Simulation summary

[GW (G₀W₀@HSE06)] monoclinic Hf1 In2 O7 Si1 (space group Cm, No. 8), +0.8% uniaxial strain along [001]: theoretical band gap Eg = 5.2 eV
[r2SCAN] orthorhombic Cu2 Nb1 Sn4 Zr1 (space group Cmm2, No. 35), P4mm order: theoretical band gap Eg = 0.0 eV
[HSE06] orthorhombic N1 Ta3 Zn1 (space group Cmcm, No. 63), at 6 GPa: theoretical band gap Eg = 0.0 eV
[HSE06] tetragonal tin telluride (SnTe) (space group I4/mmm, No. 139): theoretical band gap Eg = 0.0 eV; vs lab value: SnTe (Fm-3m): band gap 0.18 eV
[HSE06] Sr3Ta2O3S4 (space group P63), on the lattice of Ba3Ta2O3S4: theoretical band gap Eg = 0.0 eV
[HSE06] InLiO2 (space group P63/mmc): theoretical band gap Eg = 3.4 eV; vs lab value: InLiO2 (I41/amd): optical gap 4.0 eV (from a Tauc plot, at an unstated temperature, by diffuse reflectance, on a powder)
[GW (G₀W₀@HSE06)] triclinic C6H3I2NO3 (space group P-1, No. 2): theoretical band gap Eg = 4.7 eV
[HISS] tetragonal Ge3 Mo5 (space group I4/mcm, No. 140), +1.5% uniaxial strain along [001], other dimensions held: theoretical band gap Eg = 0.0 eV; vs lab value: unstrained Ge3 Mo5 (I4/mcm): band gap 0 eV (metallic, no gap)